Simulation summary

r2SCAN+U run on ZnV3O7 in Pnma finished: largest local moment = 0.73 Bohr magnetons, magnetization = 0.26 T, energetic preference for ferromagnetism over the lowest-lying alternative ordering = 1 meV per magnetic atom
HSE06 run on MoMn2P12 in C2/c, monoclinic finished: calculated smallest valence-to-conduction band separation at the same k-point = 1.15 eV, calculated band-gap energy (incl. SOC) = 0.75 eV
HSE06 run on NiGe(BO3)2 in R-3, rhombohedral finished: heat of formation = -2.1 eV per atom
r2SCAN run on Y3Ir2Si3 in Cmcm, orthorhombic finished: magnetic moment per atom = 0.0 μB per atom
PBEsol run on GaTe in I4/mmm, tetragonal finished: magnetic moment per atom = 0.0 μB per atom
r2SCAN+rVV10 run on LaPd3Se4 in Pm-3n finished: bulk modulus B0 = 96 GPa
r2SCAN run on Cu8Ga7RuO16 in P1 (remark: the magnetic order is undecided) finished: magnetic moment per atom = 0.0 μB per atom
PBEsol run on Ti2CuGa in P4/mmm, tetragonal finished: magnetic moment per atom = 0.0 μB per atom
r2SCAN run on Mo2NiP in I-42m, tetragonal finished: volume per atom = 13 Å³ per atom
r2SCAN+U+rVV10 run on NiO(OH) in Cm, monoclinic finished: calculated smallest valence-to-conduction band separation at the same k-point = 0.63 eV
r2SCAN+U run on SnV3O9 in Cc, monoclinic finished: E_f(V_O) at the surface = 2.77 eV
r2SCAN run on Cs3AcF6 in P21/c, monoclinic finished: depth of the hole polaron level = 4.72 eV, self-trapped hole (STH) binding energy = 1.70 eV, hole polaron migration barrier = 0.233 eV
r2SCAN+U run on Zn7Ni8TiO16 in R-3m, rhombohedral finished: crystal density = 6.69 g/cc, energy relative to competing phases = 153 meV per atom, DOS at the Fermi level = 0.10 per eV per atom
HSE06 run on Ba3ZnTiWO9 in P3m1, trigonal finished: magnetic moment per atom = 0.0 μB per atom
r2SCAN run on Zr3C in R-3m, rhombohedral, isolated Pt impurity finished: Pt solution enthalpy at saturation = 0.89 eV, V(cell with one Pt solute) − V(pristine cell) = -7.0 Å^3
an estimate of Ce³⁺'s light (PBEsol ΔSCF and a learned potential's force constants, scaled to measurement) run on BaSiN2 in Cmce, orthorhombic finished: estimated Ce³⁺ 5d→4f emission energy = 2.96 eV
r2SCAN+rVV10 run on Li2CdGeSe4 in Pmn21 finished: flatness of the Wulff construction = 1.43, weighted surface energy of the Wulff shape = 0.429 J/m², formation energy E_f of 5 nm NPs = -0.782 eV per atom
r2SCAN run on ScHf3C3N in I4mm finished: calculated energy gap = 0.0 eV
r2SCAN run on Sc3ZrO6 in P21/m, monoclinic finished: heat of formation = -3.7 eV per atom
r2SCAN+rVV10 run on CaGa(HAsO4)(AsO4)·2H2O in P21, (100) surface (remark: perhaps lowered by a distortion) finished: surface energy γ = 0.8 J/m²
r2SCAN run on Ti2FeRu4RhB2 in P4/mbm, tetragonal, (310) face finished: surface energy γ = 2.7 J/m²
DD-r2SCANH run on TlSmW2O8 in C2/c, monoclinic (remark: 4f levels left out) finished: calculated energy gap = 5.0 eV
r2SCAN run on Hf5Hg3 in I4/mcm, tetragonal, (101) face finished: WF = 4.0 eV
PBEsol run on TaRh in P4/mmm, tetragonal finished: calculated energy gap = 0.0 eV; vs observed: TaRh (phase not stated): band gap = 0 eV (a metal, no gap)